Simulation summary

Q: What does PBEsol give for Bi2 Sb2 Se1 Te5 (space group Imm2)?
A: The atomic volume is 30.6 A^3/atom.

Q: What does r2SCAN give for Hf1 Ni4 Si4 Ti2 Zr1 (space group Cm)?
A: The atomic volume is 14.6 A^3/atom.

Task: estimate the PBEsol result for C2 Ge1 Si7 (space group P1) (remark: doubtful: it relaxed to a cell whose proportions differ from the given one's by over 8%).
Answer: atomic volume 16.0 A^3/atom

Q: What does r2SCAN give for B2 ZrCo (space group Pm-3m) (remark: not the ground state)?
A: The atomic volume is 16.5 A^3/atom.
In the lab, it shows a volume of 16.29 Å³/atom (diffraction).

Q: What does r2SCAN give for cubic SrSnO3 (space group Pm-3m)?
A: The atomic volume is 13.5 A^3/atom.
Measurements on SrSnO3 (Pnma) find a volume of 13.07 Å³/atom (diffraction).

Task: estimate the PET-MAD-S 1.6 (machine-learned potential) result for Mg2Pt4Al3Ga (space group Pmm2).
Answer: atomic volume 16.7 A^3/atom

Task: estimate the MS0 result for Ag1 O2 Rb5 S1 (space group P4/mmm).
Answer: atomic volume 32.2 A^3/atom

Task: estimate the r2SCAN+rVV10 result for BaNiF6 (space group R-3m).
Answer: atomic volume 13.2 A^3/atom